Computed values

trigonal Ba$_{3}$SrTa$_{2}$O$_{9}$ (No. 164), Cs$_\text{Ba}$ (12-fold site), 16.7% Cs | r2SCAN meta-GGA | a-axis length: 6.044 Å | lattice parameter c: 7.404 Å | average of the 12 shortest interatomic distances from the doping site: 3.031 Å | volume change per atom: 0.490 %
monoclinic NaZr$_{2}$VF$_{11}$ (No. 12), O$_\text{F}$ (site 4 of 5), 1 in 22 | r2SCAN meta-GGA | a-axis length: 9.084 Å | length of lattice vector b: 6.750 Å | lattice parameter c: 7.735 Å | d$_{avg}$ (doped site to nearest atom): 1.783 Å | volume change per atom: -1.750 %
cubic Pt$_{3}$Bi$_{2}$Se$_{2}$ (No. 199) | r2SCAN meta-GGA | a-axis length: 8.608 Å; vs measured: a = 8.493 Å (powder X-ray diffraction)
NiAs-type AlAs (P63/mmc), S substituting for As, 16.7% S | r2SCAN meta-GGA | a-axis length: 3.708 Å | lattice parameter c: 6.005 Å | average of the 6 shortest interatomic distances from the doping site: 2.621 Å | volume change per atom: -0.999 %